Calculated properties

## TlSnI3 (space group R3c)
DFT (r2SCAN) results
mass density: 5.12 g/cm³
energy relative to competing phases: 28 meV per atom
cohesive energy of the solid: 2.42 eV/atom

## ThHfTe5 (space group P2_1/m)
hybrid DFT (HSE06) results
calculated smallest direct band-gap energy E_g,dir: 1.04 eV

## Li2CrCl4 (space group C2/m)
r2SCAN+U results
magnetic moment: 0.00 μB per atom

## NaCo2O4 (space group Pmm2)
r2SCAN+U results
average volume per atom: 10.7 Å3/atom

## YCdGa (space group P6_3mc)
DFT-LDA results
magnetic moment: 0.00 μB per atom

## BaSrV2O6 (space group Fm-3m)
DFT (r2SCAN) results
compression modulus: 192 GPa

## Rb2CoO3 (space group Cmcm)
r2SCAN+U results
largest atomic magnetic moment: 2.85 μ_B
μ_0M: 0.00 T
min(E_non-FM) − E_FM: -314 meV per magnetic atom

## BiOF (space group Imm2)
DFT (PBE) results
average volume per atom: 16.4 Å3/atom
experiment: BiOF (P4/nmm): volume = 14.57 Å³/atom (diffraction)